Computed values

Ga5PAs4 (R3m); PET-OMat-S (machine-learned potential); polycrystalline shear modulus in the Voigt-Reuss-Hill approximation 39.85 GPa; aggregate Young's modulus Y (VRH) 98.61 GPa; Poisson's ratio from the Hill-averaged bulk and shear moduli 0.237; empirically estimated Vickers hardness 6.017 GPa; polycrystalline P-wave velocity 4.880 km s⁻¹; speed of sound (shear waves, polycrystal) 2.864 km s⁻¹
TiTaNb2 (Pmmm); GGA-PBE; calculated bandgap 0.00 eV
MnFe2Pt4Ni5 (P4mm), +3% uniaxial strain along [001]; GGA-PBEsol; mean atomic volume 12.6 Å³ per atom
V6GeSi (Pm-3, no. 200), uniaxial strain ε = +1% along [001]; PET-OMat-S (machine-learned potential); mean atomic volume 13.3 Å³ per atom
α-Ta; PET-MAD-S 1.6 (machine-learned potential); polycrystalline P-wave velocity 3.331 km s⁻¹; speed of sound (shear waves, polycrystal) 1.469 km s⁻¹; Debye temperature from elastic constants 187.9 K; vs observed: longitudinal speed of sound 4100 m/s (bcc), transverse speed of sound 2036 m/s (293 K), Debye temperature 240 K (compiled low-temperature limit)
TiGe2 (Immm); GGA-PBE; mean atomic volume 16.4 Å³ per atom; vs observed: TiGe2 (Fddd): volume 15.97 Å³/atom (diffraction)
AlGaPAs (Pmc2_1, no. 26), at a pressure of 2 GPa; PBE+D3; calculated direct band gap 1.325 eV
In4S5Se (C2, no. 5), uniaxial ε_[100] = +1%, ε⊥ = 0; PET-OMAD-S (machine-learned potential); elastic strain energy 0.800 meV atom⁻¹; σ (uniaxial, tension positive) 1.121 GPa
SnGe3O4 (Pm, no. 6); rev-vdW-DF2; volumetric mass density 4.969 g/cm^3; average distance from each atom to its closest neighbor 1.960 Å; a-axis length 4.638 Å; cell parameter along the b axis 3.145 Å; c-axis lattice parameter 9.179 Å; lattice angle β of the conventional cell 90.70 deg
PbSi3C2Ge2 (Cmm2, no. 35), uniaxial strain ε = -3% along [001]; SevenNet-l3i5 (machine-learned potential) (remark: doubtful: it relaxed to a cell whose proportions differ from the given one's by over 8%); mean atomic volume 17.6 Å³ per atom
Mn2Ni4CdGa (R-3m), on the lattice of Mn2Ni4InGa; vdW-DF-cx; DOS within ~0.2 eV of EF 0.743 states/eV per atom; spin polarization near the Fermi level -36.90 %; highest spin moment of any atom 3.445 μ_B
ZrTiS2Se2 (P-3m1, no. 164); DFT-LDA; calculated bandgap 0.00 eV
SnGe (P-6m2), +3% biaxial strain in the (11-20) plane, other dimensions held; GGA-PBEsol; calculated bandgap 0.00 eV
Pb2SSe (Amm2); LDA (VWN); hole conductivity effective mass (directional harmonic mean) 0.212 m_e
Cd2SeTe (R3m, no. 160); WC (remark: doubtful: the gap is so narrow that the bands may be crossed or inverted); calculated bandgap 0.04 eV
InH3O3 (P6_3/m, no. 176); MACE-MPA-0 (machine-learned potential); mean atomic volume 10.3 Å³ per atom
Hg3S2Se (C2); PBE+D3(BJ); lowest q = 0 optical phonon frequency ν_opt (minus sign if imaginary) 33.48 cm⁻¹
Al8PAs7 (Pm, no. 6); GGA-PBE; electron band mass 0.32 m_e
AgInI2 (I4/mcm, no. 140), (110)-plane biaxial strain: +1%; HSE06@PBE; calculated bandgap 1.36 eV
LaLuIn2O6 (R32, no. 155), using the LaBiIn2O6 cell parameters; GGA-PBEsol; lowest q = 0 optical phonon frequency ν_opt (minus sign if imaginary) -161.2 cm⁻¹
PtPd3Ge2Si2 (Pm, no. 6); PET-OMAD-S (machine-learned potential); mean atomic volume 15.3 Å³ per atom
Sn3SiO8 (C2); PBE0@PBE; calculated direct band gap 4.521 eV
NiBi2 (C2/m, no. 12), (001)-plane biaxial strain: -2.4%; GGA-PBE; longest center-to-vertex distance in the Ni coordination polyhedron 2.979 Å; εzz (z normal to the (001) plane) 2.152 %
InCuO (Cmme, no. 67); BLYP (remark: doubtful); DOS within ~0.2 eV of EF 0.093 states/eV per atom
KF (Fm-3m, no. 225), uniaxial ε_[001] = +2%, ε⊥ = 0; PBE+D3(BJ) (remark: without LO-TO splitting); highest optical phonon frequency at Γ 184 cm⁻¹; vs observed: unstrained KF (Fm-3m): highest zone-centre phonon 185.8 cm⁻¹
W3ZrO8 (P2/m, no. 10); GGA-PBE; average of the 6 shortest interatomic distances from the Zr site 2.138 Å
tetragonal CsAuCl3 perovskite, uniaxial strain ε = +0.8% along [001]; HSE06@PBE; calculated bandgap 1.11 eV
Zn4TeSSe2 (P3m1, no. 156); HSE06@PBE; calculated bandgap 1.20 eV
TiV2MoN4 (P3m1), P3m1 order with 9% unlike pairs; TPSS; DOS within ~0.4 eV of EF 0.384 states/eV per atom
PbMg4SeTe4 (R3m, no. 160); GGA-PBEsol (remark: doubtful); hole conductivity effective mass (directional harmonic mean) 1.017 m_e
ScC (Fm-3m, no. 225), using the NbC cell parameters; PW91; DOS within ~0.2 eV of EF 0.609 states/eV per atom; average band velocity magnitude at EF 6.290 10⁵ m/s
Bi2InGaO6 (P-6m2, no. 187), at a pressure of 6 GPa; SCAN; hole conductivity effective mass (directional harmonic mean) 1.299 m_e